First-principles data

With DFT-LDA, we obtain for LaPb3Te4 (space group Pm-3m) (remark: doubtful) a D(E) averaged from about 0.4 eV below to about 0.4 eV above EF of 0.461 states/eV per atom and a mixing energy relative to LaTe and PbTe in the Fm-3m structure of 42.05 meV/atom.
Calculations on TiNb3C4 (space group Pm-3m) with r2SCAN meta-GGA yield a D(E) averaged from about 0.4 eV below to about 0.4 eV above EF of 0.317 states/eV per atom.
Calculations on titanium monoaluminide (space group P4/nmm) ((4+4) SL) with DFT (PBEsol) yield a D(E) averaged from about 0.4 eV below to about 0.4 eV above EF of 0.888 states/eV per atom.
Calculations on hcp metallic lithium (space group P63/mmc) with DFT (PBEsol) yield a D(E) averaged from about 0.4 eV below to about 0.4 eV above EF of 0.473 states/eV per atom, a shear modulus (VRH average) of 5.83 GPa, a Young's modulus E in the Hill approximation of 15.32 GPa, a second-order elastic constant C11 of 20.70 GPa, a second-order elastic constant C12 of 12.92 GPa and a second-order elastic constant C13 of 6.64 GPa. Measurements on Li (Im-3m) find a shear modulus of 4 GPa (298 K, Hill average of elastic constants measured by nanoindentation) and a Young's modulus of 10.7 GPa (298 K, Hill average of elastic constants measured by nanoindentation).
With DFT (PBE), we obtain for A15 Nb3Ga a D(E) averaged from about 0.4 eV below to about 0.4 eV above EF of 1.267 states/eV per atom.
With LAK, we obtain for Ni3RhAl4 (space group Im-3m) a D(E) averaged from about 0.4 eV below to about 0.4 eV above EF of 0.516 states/eV per atom and a mixing energy relative to NiAl and RhAl in the Pm-3m structure of 37.03 meV/atom.
With DFT (PBE), we obtain for AlB2-type hafnium diboride a D(E) averaged from about 0.4 eV below to about 0.4 eV above EF of 0.090 states/eV per atom.
With DFT (PBE), we obtain for hexagonal close-packed zinc metal a D(E) averaged from about 0.4 eV below to about 0.4 eV above EF of 0.190 states/eV per atom.
Calculations on Ir3Rh (space group Pm-3m) with DFT (PBE) yield a D(E) averaged from about 0.4 eV below to about 0.4 eV above EF of 1.093 states/eV per atom and a mixing enthalpy (reference states: Ir and Rh, both in space group Fm-3m) of -0.483 meV/atom.
Calculations on NaCl-type yttrium monoantimonide with DFT (PBEsol) (remark: doubtful) yield a D(E) averaged from about 0.4 eV below to about 0.4 eV above EF of 0.153 states/eV per atom.
With DFT (PBEsol), we obtain for YLuCo6B4 (space group P6/mmm) a D(E) averaged from about 0.4 eV below to about 0.4 eV above EF of 0.642 states/eV per atom, a shear modulus (VRH average) of 134.4 GPa, a Young's modulus E in the Hill approximation of 337.4 GPa, a second-order elastic constant C11 of 417.3 GPa, a second-order elastic constant C12 of 108.4 GPa and a second-order elastic constant C13 of 170.5 GPa.
Calculations on elemental tin (space group Cmce) with DFT (PBEsol) yield a D(E) averaged from about 0.4 eV below to about 0.4 eV above EF of 0.496 states/eV per atom and a max. Γ phonon freq. (computed cell) of 137.2 cm^-1.
Calculations on metallic rhodium (space group Fm-3m) with DFT-LDA yield a D(E) averaged from about 0.4 eV below to about 0.4 eV above EF of 1.353 states/eV per atom.
With DFT-LDA, we obtain for YTl (space group R-3m) a D(E) averaged from about 0.4 eV below to about 0.4 eV above EF of 0.653 states/eV per atom.
Calculations on MoAu (space group Pm-3m) with DFT (PBEsol) yield a D(E) averaged from about 0.4 eV below to about 0.4 eV above EF of 1.376 states/eV per atom, a max. Γ phonon freq. (computed cell) of 121.5 cm^-1 and a mixing enthalpy (reference states: Mo and Au, both in space group Im-3m) of 554.5 meV/atom.
With SCAN, we obtain for ZrTiC2 (space group P4/mmm) a D(E) averaged from about 0.4 eV below to about 0.4 eV above EF of 0.146 states/eV per atom.
With WC, we obtain for bcc elemental tantalum a D(E) averaged from about 0.4 eV below to about 0.4 eV above EF of 1.278 states/eV per atom.
With revPBE, we obtain for Pd3Rh (space group Pm-3m) a D(E) averaged from about 0.4 eV below to about 0.4 eV above EF of 1.668 states/eV per atom.
Calculations on Hf3TiH8 (space group I4/mmm) with DFT-LDA yield a D(E) averaged from about 0.4 eV below to about 0.4 eV above EF of 0.262 states/eV per atom and a mixing energy relative to TiH2 and HfH2 in the I4/mmm structure of 6.191 meV/atom.
Calculations on Sc3TiRu4 (space group Im-3m) with DFT (PBEsol) (remark: doubtful) yield a D(E) averaged from about 0.4 eV below to about 0.4 eV above EF of 0.689 states/eV per atom.
Calculations on AlB2-type scandium diboride (space group P6/mmm) with DFT (PBEsol) yield a D(E) averaged from about 0.4 eV below to about 0.4 eV above EF of 0.292 states/eV per atom, a shear modulus (VRH average) of 203.8 GPa, a Young's modulus E in the Hill approximation of 456.7 GPa, a second-order elastic constant C11 of 514.9 GPa, a second-order elastic constant C12 of 52.79 GPa and a second-order elastic constant C13 of 72.77 GPa. As measured, it has a Young's modulus of 480 GPa (experiment quoted from Levchenko et al.).
With DFT-LDA, we obtain for NiPtAl2 (space group P4/mmm) a D(E) averaged from about 0.4 eV below to about 0.4 eV above EF of 0.414 states/eV per atom.
Calculations on CoRuAl2 (space group P4/mmm) (2 + 2 superlattice) with DFT (PBE) yield a D(E) averaged from about 0.4 eV below to about 0.4 eV above EF of 0.587 states/eV per atom.
With r2SCAN meta-GGA, we obtain for ScOs2 (space group P63/mmc) a D(E) averaged from about 0.4 eV below to about 0.4 eV above EF of 0.834 states/eV per atom.